{"compound": "8H-SiC", "space_group": "P63mc", "method": "r²SCAN", "lattice parameter a [Å]": 3.078, "lattice constant c [Å]": 20.13, "experimental value": "a = 3.078, c = 20.108 Å (8H)"}
{"compound": "TiTaCo₆", "space_group": "No. 123", "system": "zirconium-for-tantalum substitution, 1 of 4 replaced", "method": "DFT-LDA", "lattice parameter a [Å]": 3.539, "lattice constant c [Å]": 7.049, "doped-site bond distance d_avg, averaged over the 12 nearest neighbours [Å]": 2.550, "lattice volume change on a per-atom basis [%]": 0.722}
{"compound": "InAlPSb", "space_group": "No. 156", "system": "silicon-for-phosphorus substitution, with 11.1% silicon", "method": "GGA-PBE", "lattice parameter a [Å]": 4.295, "lattice constant c [Å]": 7.092, "doped-site bond distance d_avg, averaged over the 4 nearest neighbours [Å]": 2.550, "lattice volume change on a per-atom basis [%]": 0.303}
{"compound": "RuCuAl₄", "space_group": "No. 123", "method": "GGA-PBEsol", "lattice parameter a [Å]": 4.102, "lattice constant c [Å]": 5.791, "calculated density [g cm⁻³]": 4.643, "mean nearest-neighbour distance [Å]": 2.506, "Ru–neighbour distance averaged over the 8 closest atoms [Å]": 2.504}
{"compound": "RbAsF6", "space_group": "R-3", "method": "r²SCAN", "lattice parameter a [Å]": 7.420, "lattice constant c [Å]": 7.453, "calculated density [g cm⁻³]": 3.847, "mean nearest-neighbour distance [Å]": 1.896, "smallest interatomic separation [Å]": 1.746, "experimental value": "a = 7.497 Å (single crystal, single-crystal X-ray diffraction)"}
{"compound": "LiH₂OCl", "space_group": "No. 63", "method": "GGA-PBE", "lattice parameter a [Å]": 7.708, "b [Å]": 7.811, "lattice constant c [Å]": 7.651, "calculated density [g cm⁻³]": 1.742, "mean nearest-neighbour distance [Å]": 1.443, "Li–neighbour distance averaged over the 2 closest atoms [Å]": 2.043, "experimental value": "a = 7.583, b = 7.681, c = 7.623 Å (diffraction, on the paper's own axes); LiH2OCl (tetragonal): density 1.73 g/cm³"}
{"compound": "Cd₄SSeTe₂", "space_group": "No. 6", "method": "GGA-PBEsol", "lattice parameter a [Å]": 7.199, "b [Å]": 4.393, "lattice constant c [Å]": 7.617}
{"compound": "InBNAs", "space_group": "No. 156", "method": "GGA-PBEsol", "lattice parameter a [Å]": 3.434, "lattice constant c [Å]": 5.791, "calculated density [g cm⁻³]": 6.023, "mean nearest-neighbour distance [Å]": 1.841, "As–neighbour distance averaged over the 3 closest atoms [Å]": 2.134}
{"compound": "copper (Cu)", "system": "(001) thin film, ≈11-Å-thick layer", "method": "GGA-PBEsol", "lattice parameter a [Å]": 2.530, "mean nearest-neighbour distance [Å]": 2.501, "thickness between the outermost atoms [Å]": 8.820}
{"compound": "rutile GeO2", "space_group": "P42/mnm", "system": "Ag substituting for Ge, under -2% of biaxial strain in the (001) plane, 1 in 8", "method": "GGA-PBE", "lattice parameter a [Å]": 4.396, "lattice constant c [Å]": 3.011, "doped-site bond distance d_avg, averaged over the 6 nearest neighbours [Å]": 2.026, "lattice volume change on a per-atom basis [%]": 2.081}
{"compound": "In₂GaP₃", "space_group": "No. 44", "method": "GGA-PBEsol", "lattice parameter a [Å]": 4.042, "b [Å]": 12.15, "lattice constant c [Å]": 5.743, "calculated density [g cm⁻³]": 4.619, "mean nearest-neighbour distance [Å]": 2.420, "smallest interatomic separation [Å]": 2.354}
{"compound": "MnS", "space_group": "R-3m", "system": "Se substituting for S, 1 in 14", "method": "GGA-PBEsol", "lattice parameter a [Å]": 3.585, "lattice constant c [Å]": 8.684, "doped-site bond distance d_avg, averaged over the 6 nearest neighbours [Å]": 2.625, "lattice volume change on a per-atom basis [%]": 1.000}